Calculations on rhombohedral MnHgCs2Cl6 (#166) with r²SCAN yield a crystal density of 4.16 g cm⁻³, a decomposition energy ΔEd (compound minus competing phases) of 14 meV atom⁻¹ and an E_coh of 2.97 eV per atom.

Calculations on cubic V3NbLi2O8 (#212) with r²SCAN+U yield a crystal density of 4.28 g cm⁻³ and a decomposition energy ΔEd (compound minus competing phases) of 21 meV atom⁻¹.

With GGA-PBE, we obtain for monoclinic MnNaF4 (#14) a cell volume per atom of 13.6 Å3/atom. Experimentally, MnNaF4 (P21/c) has a volume of 12.81 Å³/atom (diffraction).

Calculations on Ca2GeSiN4 (I-4) with r²SCAN yield a cell volume per atom of 12.5 Å3/atom.

With HSE, we obtain for tetragonal Sn2IrRhTa2 (#122) a calculated Eg^dir of 1.68 eV.

Calculations on cubic lead fluosilicate (PbSiF6) (#216) with GGA-PBE yield a cell volume per atom of 15.0 Å3/atom.

With r²SCAN, we obtain for triclinic FeLaSbO6 (#1) a calculated band gap of 0.56 eV.

Calculations on tetragonal CrKF4 (#123) with r²SCAN+U yield a heat of formation of -3.06 eV per atom.